Simulation summary

Formula & Space group & System & Theory & Remark & Result & experiment \\
\hline
beta-MnO$_2$ & - & Al dopant on a Mn site (Al$_{\mathrm{Mn}}$), 1 in 8 & rMS-RPBEl & - & mean density of states in a window of roughly ±0.4 eV centred on E$_F$ 0.291 states/eV per atom; spin polarization around the Fermi energy 13.65 %; total spin magnetic moment of the cell 2.664 Bohr magnetons; maximum atom-resolved spin moment 2.597 Bohr magnetons & - \\
RhCuF$_6$ & P$\bar{3}$1c & - & SevenNet-l3i5+D3(BJ) (machine-learned potential) & - & elastic stiffness constant C$_{44}$ 26.52 GPa; Poisson's ratio (Hill) 0.247 & - \\
Mo$_2$W$_2$TiTa & I4/mmm & - & MACE-MPA-0 (machine-learned potential) & - & arithmetic mean of the Voigt and Reuss shear moduli 95.16 GPa; Hill Young's modulus E$_H$ 255.2 GPa; highest zone-center phonon frequency of the computed cell 283.3 cm-1; excess enthalpy over a mechanical mixture of P4/mmm TaW$_3$Mo$_2$ and P4/mmm TaTi$_3$Mo$_2$ -47.51 meV atom⁻¹; Poisson's ratio (Hill) 0.341; longitudinal sound velocity v$_l$ (polycrystalline) 5.426 km/s & - \\
Ga$_2$CuPd$_3$(110) surface & P4/mmm & 4.4 Å film & LDA & - & mean density of states in a window of roughly ±0.2 eV centred on E$_F$ 0.427 states/eV per atom & - \\
SnZrBa$_2$O$_6$ & Fm$\bar{3}$m & - & GW (G₀W₀@r²SCAN) & - & computed widest DOS gap near the Fermi level E$_F$ 6.272 eV; computed energy of the lowest unoccupied state relative to the highest occupied state 6.272 eV & BaZr0.5Sn0.5O3 (alloy, Pm-3m): band gap = 4.2 eV (UV-vis diffuse reflectance at room temperature) \\
CdPrCsTe$_3$ & Cmcm & - & PBEsol & - & cell length a 4.557 Å; cell parameter along the b axis 16.73 Å; c 11.84 Å; ρ$_{calc}$ 5.659 g/cm³; average nearest-neighbor distance 3.030 Å; mean Te NN distance 2.812 Å & a = 4.594, b = 16.77, c = 12.023 Å (293 K, diffraction, on the paper's own axes), density = 5.515 g/cm³ (orthorhombic, calculated from X-ray cell) \\
Ga$_5$Rh$_2$(001) surface & C2/c & 10.7 Å film & BEEF-vdW & doubtful: it includes the strain energy of another functional's geometry & surface energy σ 1.03 J/m2 & - \\
Zn$_2$HgSe$_3$ & Cc & S dopant on a Se site (S$_{\mathrm{Se}}$) (site 2 of 3), 1 in 18 & r2SCAN & - & substitutional energy -0.14 eV & - \\